First-principles data

| compound | space group | system | theory | remark | result | measured |
|---|---|---|---|---|---|---|
| Al2NAs | Pm, no. 6 | - | PBEsol | - | density of states within about 0.4 eV of the Fermi energy 0.081 states/eV per atom | - |
| MnIn4 | Im-3m, no. 229 | - | SCAN | - | density of states within about 0.4 eV of the Fermi energy 0.420 states/eV per atom; maximum spin magnetic moment on a single atom 3.162 μ_B | - |
| Mn5Si3 | P6_3/mcm, no. 193 | +2% uniaxial strain parallel to [11-20] | RPBE | - | density of states within about 0.4 eV of the Fermi energy 1.159 states/eV per atom | - |
| vanadium diselenide (VSe2) | P-3m1, no. 164 | shear strain of +6.75% between the [11-20] and [1-100] directions | PBE+D3(BJ) | - | density of states within about 0.4 eV of the Fermi energy 0.645 states/eV per atom; maximum spin magnetic moment on a single atom 0.519 μ_B; shear stress σ_s 3.783 GPa | - |
| NiMnSb | I-4m2 | on the lattice of CuMnSb | PBEsol | - | density of states within about 0.4 eV of the Fermi energy 0.565 states/eV per atom; maximum spin magnetic moment on a single atom 3.743 μ_B | unstrained NiMnSb (F-43m): ordered moment = 3.85 μB (for Mn, XMCD sum rules) |
| NbWMo2S8 | P3m1 | - | PBE | doubtful | density of states within about 0.4 eV of the Fermi energy 0.187 states/eV per atom | - |
| HfZrSi2 | Pmm2, no. 25 | in the HfTiSi2 lattice | AM05 | - | density of states within about 0.4 eV of the Fermi energy 0.359 states/eV per atom | - |
| WNb2ReS8 | Pmm2, no. 25 | under biaxial strain of -2% in the (001) plane | r2SCAN+rVV10 | - | density of states within about 0.4 eV of the Fermi energy 0.250 states/eV per atom | - |
| CrCoP | Pnma, no. 62 | - | PBEsol | - | density of states within about 0.4 eV of the Fermi energy 0.996 states/eV per atom; spin polarisation in the vicinity of the Fermi level 27.47 %; maximum spin magnetic moment on a single atom 1.376 μ_B | - |
| bcc tin | Im-3m, no. 229 | 0.5 GPa | PBE | - | density of states within about 0.4 eV of the Fermi energy 0.594 states/eV per atom | - |
| TiSn3Te8 | R-3m, no. 166 | - | PBEsol | - | density of states within about 0.4 eV of the Fermi energy 0.645 states/eV per atom | - |
| Ni4GeS8 | F-43m | - | PBE | - | density of states within about 0.4 eV of the Fermi energy 0.647 states/eV per atom | - |
| WMo2N3 | C2/m, no. 12 | - | PBE | - | density of states within about 0.4 eV of the Fermi energy 0.470 states/eV per atom | - |
| Ga5AlN5P | P3m1, no. 156 | - | LDA | - | density of states within about 0.4 eV of the Fermi energy 0.053 states/eV per atom | - |
| RuCu2Al6 | Cmcm | - | PBEsol | - | density of states within about 0.4 eV of the Fermi energy 0.444 states/eV per atom; ΔE vs. I4/mmm order -3.003 meV/atom | - |
| Mo2Cu | P-3m1, no. 164 | in the Co2Cu lattice | PW91 | - | density of states within about 0.4 eV of the Fermi energy 0.775 states/eV per atom | - |